[hybrid DFT (HSE06)] KPd2P2 (I4/mmm, tetragonal): volume = 22 Å³ per atom
[DFT-PBEsol] zincblende CdS (F-43m, cubic), uniaxially strained by +0.75% along [111]: volume = 25 Å³ per atom; vs experiment: unstrained CdS (F-43m): volume = 24.81 Å³/atom (diffraction)
[MACE-MPA-0+D3(BJ) (machine-learned potential)] ordered GaTe0.5S0.5 (P6_3mc, hexagonal), ε_biax = +1.6% in the (0001) plane: volume = 26 Å³ per atom
[hybrid DFT (HSE06)] MgCd2Zn4O7 (Cm, monoclinic), ε_biax = +1% in the (001) plane: volume = 11 Å³ per atom
[DFT-PBEsol] TaWSi2C4 (P3m1, trigonal): volume = 12 Å³ per atom
[hybrid DFT (HSE06)] NaCrTiS4 (Cm, monoclinic), at 10 gigapascals: volume = 17 Å³ per atom
[r²SCAN+D3(BJ)] Al4SnSiSe2 (I-4, tetragonal): volume = 25 Å³ per atom
[LAK] Ta2VN3 (P-62c): volume = 11 Å³ per atom
[HSEsol] Rb2LiBi (Cmcm, orthorhombic): volume = 40 Å³ per atom
[DFT (r2SCAN)] ordered Ag2Te0.5Se2.5 (I4/m, tetragonal): volume = 22 Å³ per atom
[MACE-MPA-0 (machine-learned potential)] RbK2ScCl6 (R-3, rhombohedral), uniaxially strained by +0.5% along [11-20]: volume = 33 Å³ per atom
[DFT (r2SCAN)] Pt2Cu2AsPS4 (Cm): volume = 17 Å³ per atom
[hybrid DFT (HSE06)] ordered Mo1.5W0.5N (Pmm2, orthorhombic): volume = 12 Å³ per atom
[DFT (r2SCAN)] MgZn5S4Te2 (Cm): volume = 23 Å³ per atom
[hybrid DFT (HSE06)] CaHfF6 (Fm-3m): volume = 19 Å³ per atom
[DFT (r2SCAN)] InGa3NAs3 (Pm, monoclinic), ε_biax = +2% in the (010) plane: volume = 21 Å³ per atom